DFT results

Within GGA-PBE, AlGa$_3$P$_4$ (P$\bar{4}$m2) is found to have a B$_0$ of 78 GPa.
Ba$_3$O$_9$Ti$_2$Zr (Pmm2) was studied in r²SCAN, where its conduction-band effective mass equals 0.81 mₑ.
Within GGA-PBE, Pb$_3$S$_8$Si (R$\bar{3}$m) (remark: doubtful: the gap is so narrow that the bands may be crossed or inverted) is found to have a theoretical smallest direct gap of 0.171 eV.
Within GGA-PBEsol, Fe$_2$GaP (P2$_1$) (+4.5% biaxial strain in the (001) plane) is found to have a volume of 12.0 A^3/atom.
BiS$_6$Sb$_3$ (R3m) was studied in r²SCAN+D3(BJ), where its conduction-band effective mass equals 0.22 mₑ.
Within GGA-PBE, S$_2$YZr (R$\bar{3}$m) (at 6 GPa) is found to have a lattice parameter along the a axis of 3.744 Å, a cell parameter along the c axis of 18.25 Å, a calculated density of 5.492 g/cm^3 and a mean distance to the closest neighbouring atom of 2.625 Å.
SiSn (P6$_3$mc) was studied in LDA, where its B$_0$ equals 64 GPa.
A 2D sheet of BrGe$_2$P (+2.4% uniaxial strain along a shortest lattice vector, other dimensions held) was studied in HSE06@PBE, where its theoretical band gap equals 1.42 eV.
HfO$_8$TiZr$_2$ (I$\bar{4}$2m) (+1% uniaxial strain along [110]) was studied in r²SCAN, where its theoretical smallest direct gap equals 3.984 eV.
A sheet of Y2S3 (on the lattice of Y2Se3) was studied in vdW-DF-cx, where its conduction band minimum below the vacuum level equals 4.38 eV.
Within GGA-PBE, NiAs-type chromium antimonide (at 15 GPa) is found to have a lowest optical phonon frequency at Γ (imaginary shown as negative) of 164.7 cm⁻¹.
β-beryllium oxide was studied in PBE0, where its theoretical smallest direct gap equals 9.712 eV. Experiment gives BeO (wurtzite, P63mc) a band gap of 10.6 eV.